Computed values

When ZrNbW (space group Imma) is calculated with PBE, the incompressibility is 174 GPa.
When SrV2O6 (space group C2/m) is calculated with r²SCAN+rVV10, the incompressibility is 48 GPa.
In experiments on LaVO4 (P21/c), the bulk modulus is 106 GPa (equation of state). We ran r2SCAN on LaVO4 (space group P3121) and found that its incompressibility is 39 GPa.
When YRhTe (space group #216) is calculated with r²SCAN+rVV10, the incompressibility is 110 GPa.
When Zr3Ni2AuAl3 (space group #189) is calculated with r2SCAN, the incompressibility is 144 GPa.
We ran r2SCAN on K2Cd2BP3 (space group Cmcm) and found that its incompressibility is 35 GPa.
When La3ZrSb5 (space group #193) is calculated with r2SCAN, the incompressibility is 63 GPa.
When Tl2ZnBr4 (space group #4) is calculated with r²SCAN+rVV10, the incompressibility is 17 GPa.